Task: estimate the DFT-PBEsol result for AgBC4N4 in P-43m (+2.25% uniaxial strain along [111]).
Answer: lowest ω_opt(Γ) (< 0 if imaginary) 53.21 cm^-1, one-third of the trace of the high-frequency dielectric tensor 2.625, long-wavelength index of refraction (isotropic average) 1.620 and birefringence Δn (ne − no) 0.020

Task: estimate the optB88-vdW result for AuKSe2 in P4/mbm.
Answer: volume 27.4 Å³/atom
When it is measured, the volume is 27.16 Å³/atom (diffraction).